PET-MAD-S 1.6 (machine-learned potential) gives NbSiC$_{2}$ (P3m1) a lowest optical phonon at the zone centre (negative if imaginary) of 107.7 cm⁻¹.
DFT (PBE) predicts that SnCSi$_{2}$O$_{8}$ (Cmmm) has a lowest optical phonon at the zone centre (negative if imaginary) of -531.3 cm⁻¹.
DFT (PBE) predicts that w-BN (P63mc) has a lowest optical phonon at the zone centre (negative if imaginary) of 471.8 cm⁻¹, a mean electronic relative permittivity of 4.623, a long-wavelength refractive index (mean over directions) of 2.150 and a birefringence (extraordinary less ordinary index) of 0.037. In the lab, BN (cubic, F-43m) shows a refractive index of 2.12. In the lab, BN (hexagonal layered (hBN), P63/mmc) shows a size of the birefringence of 0.9 (single crystal, at 250 nm, optically negative, imaging spectroscopic ellipsometry). In the lab, BN (phase not stated) shows an electronic permittivity of 4.5 (optical dielectric constant).
SevenNet-0 (machine-learned potential) gives the Pd-Pt-Ni compound PdPtNi$_{2}$ (Pmm2) a lowest optical phonon at the zone centre (negative if imaginary) of 79.50 cm⁻¹.
SevenNet-0 (machine-learned potential) predicts that Sc$_{2}$Al$_{2}$C$_{2}$Si (R3m) has a lowest optical phonon at the zone centre (negative if imaginary) of 75.56 cm⁻¹.
DFT (PBEsol) gives scandium aluminum phosphide (ScAlP$_{2}$) (P4/mmm) a lowest optical phonon at the zone centre (negative if imaginary) of 60.63 cm⁻¹.
PET-OMAD-S (machine-learned potential) predicts that wurtzite InN (P63mc) (+2.25% shear strain between [11-20] and [0001]) has a lowest optical phonon at the zone centre (negative if imaginary) of 79.28 cm⁻¹.
PET-OMat-S (machine-learned potential) predicts that the Lu-Y-Fe compound LuYFe$_{4}$ (F$\bar{4}$3m) has a lowest optical phonon at the zone centre (negative if imaginary) of 128.4 cm⁻¹.
DFT (PBEsol) gives L12 trinickel silicide (+1% biaxial strain in the (001) plane) a lowest optical phonon at the zone centre (negative if imaginary) of 200.2 cm⁻¹.
PET-OMAD-S (machine-learned potential) predicts that Cs$_{2}$Sn$_{2}$Cl$_{3}$Br$_{3}$ (P$\bar{4}$m2) has a lowest optical phonon at the zone centre (negative if imaginary) of -54.88 cm⁻¹.
PET-OMat-S (machine-learned potential) gives Al$_{2}$PSb (P$\bar{4}$m2) (-1.2% uniaxial strain along [100]) a lowest optical phonon at the zone centre (negative if imaginary) of 95.50 cm⁻¹.
SevenNet-l3i5+D3(BJ) (machine-learned potential) predicts that Al$_{4}$TeSe$_{2}$S (P3m1) has a lowest optical phonon at the zone centre (negative if imaginary) of 17.27 cm⁻¹.